First-principles data

PBE+D3(BJ) run on La5In3 in P6_3/mcm, hexagonal (remark: doubtful: it relaxed to a cell whose proportions differ from the given one's by over 8%) finished: D(E) averaged from about 0.4 eV below to about 0.4 eV above E_F = 1.425 states/eV per atom
rSCAN run on CoFe in Pm-3m, cubic, +2% uniaxial strain along [111] finished: net spin moment = 2.41 μB/atom; vs measured: unstrained CoFe (Pm-3m): saturation moment per atom 2.5 μB (0 K)
DFT (r2SCAN) run on alpha-GeTe in R3m, rhombohedral, -2.4% biaxial strain in the (0001) plane finished: V/N = 27.4 Å^3/atom; vs measured: unstrained GeTe (Fm-3m): volume 27.16 Å³/atom (diffraction)
r2SCAN+D3(BJ) run on In2CS in P3m1, trigonal, -1% biaxial strain in the (0001) plane finished: V/N = 20.4 Å^3/atom
PET-MAD-S 1.6 (machine-learned potential) run on InGa2Sb3 in Imm2, orthorhombic, +2% biaxial strain in the (001) plane finished: V/N = 31.5 Å^3/atom
DFT (LDA) run on ScInGa2O6 in R3, rhombohedral finished: conduction-band effective mass = 0.30 mₑ
DFT-PBE run on Y2Si3As4O3 in P-421m finished: ΔH_f = -1.36 eV/atom
rev-vdW-DF2 run on Sn2Si4C3Ge3 in P3m1, +3.6% biaxial strain in the (0001) plane, other dimensions held finished: average nearest-neighbor distance = 2.193 Å, longest Ge–neighbour distance in the first coordination sphere = 2.463 Å
PET-OMat-S (machine-learned potential) run on GePbCSn in P3m1, trigonal finished: ΔH_f = 0.79 eV/atom
DFT-PBE run on YScGaN3 in P3m1, trigonal, -2% biaxial strain in the (0001) plane finished: lowest Γ-point phonon frequency excluding acoustic modes (imaginary reported as negative) = 94.05 cm^-1, mean clamped-ion dielectric constant = 9.729
rev-vdW-DF2 run on NiSnCl6 in R3, on the lattice of NiSnBr6 finished: average nearest-neighbor distance = 2.452 Å, average nearest-neighbor distance at the 2-coordinate Cl site = 2.477 Å
DFT-PBEsol run on IrNi5Cu2Al8 in Cmmm, orthorhombic, +1% biaxial strain in the (001) plane finished: V/N = 12.4 Å^3/atom
DFT (r2SCAN) run on rutile GeO2 in P4_2/mnm, tetragonal finished: bulk modulus B = 252 GPa; vs measured: bulk modulus 257.6 GPa (rutile, ultrasonics)
DFT-PBE run on Li2VNbO6 in R-3, rhombohedral finished: bulk modulus B = 144 GPa
DFT-PBEsol run on Cd3PSb in P3m1, trigonal, at 2 GPa finished: length of lattice vector a = 4.277 Å, lattice parameter c = 7.222 Å, D_calc = 7.112 g/cm3, average nearest-neighbor distance = 2.734 Å, first-shell ⟨d⟩ at the Cd site = 2.824 Å
PBE+D3(BJ) run on BiVSe4 in P2_1/m, monoclinic, started as P21 finished: V/N = 29.6 Å^3/atom
PBE+D3(BJ) run on ordered Mg0.75Zn0.25O in Pm-3m, cubic, +1.2% shear strain between [001] and [110] finished: lowest Γ-point phonon frequency excluding acoustic modes (imaginary reported as negative) = 177.7 cm^-1
DFT (r2SCAN) run on ordered Cs0.5K0.5CrF4 in P4/nmm, tetragonal finished: largest atomic spin magnetic moment = 2.850 μ_B
PW91 run on NbV2MoO6 in R3 (remark: doubtful: it includes the strain energy of another functional's geometry) finished: ΔH_f = -2.30 eV/atom
HSE06@PBE run on ordered AlAs0.5Sb0.5 in R3m, rhombohedral finished: computed band gap = 1.19 eV
revPBE run on wurtzite MgTe in P6_3mc, hexagonal finished: conduction-band effective mass = 0.18 mₑ
DFT-PBEsol run on ordered In0.5Ga0.5As0.875Sb0.125 in Amm2, orthorhombic, -0.8% uniaxial strain along [100] finished: longest Ga–neighbour distance in the first coordination sphere = 2.599 Å, average Poisson strain = 0.216 %
DFT (r2SCAN) run on Ge3S2Se in P-3m1, trigonal finished: D_calc = 4.883 g/cm3, average nearest-neighbor distance = 2.723 Å, length of lattice vector a = 3.869 Å, lattice parameter c = 9.471 Å, average nearest-neighbor distance at the 6-coordinate Ge site = 2.736 Å
DFT-PBE run on RuNiAl2 in P2_1, monoclinic finished: D(E) averaged from about 0.2 eV below to about 0.2 eV above E_F = 0.502 states/eV per atom
DFT-PBEsol run on ZnVO3 in Cmcm, orthorhombic finished: net spin moment = 0.20 μB/atom
DFT-PBEsol run on La2Se2HI in Pmm2, -1% biaxial strain in the (100) plane (remark: doubtful: the gap is so narrow that the bands may be crossed or inverted) finished: computed band gap = 0.03 eV
DFT-PBE run on TiSi2O6 in C2, monoclinic (remark: doubtful) finished: m_h* (harmonic average over directions) = 2.646 mₑ
r2SCAN+D3(BJ)-ATM run on Hf3N4 in I-43d, cubic finished: V/N = 15.3 Å^3/atom
DFT-PBE run on NaAuCl2 in P4/mmm, tetragonal finished: average v_F = 3.544 10⁵ m/s
DFT-PBEsol run on ordered Mg0.5Zn0.5O in Pmn2_1, orthorhombic finished: ΔH_f = -2.04 eV/atom
AM05 run on perovskite YCrO3 (remark: not the ground state; doubtful: it includes the strain energy of another functional's geometry) finished: ΔH_f = -2.84 eV/atom
DFT (LDA) run on K4ZnCSe in R3m, rhombohedral, -2% biaxial strain in the (0001) plane finished: energy relative to the unstrained structure = 3.422 meV per atom, mean in-plane normal stress in the tension-positive convention = -1.016 GPa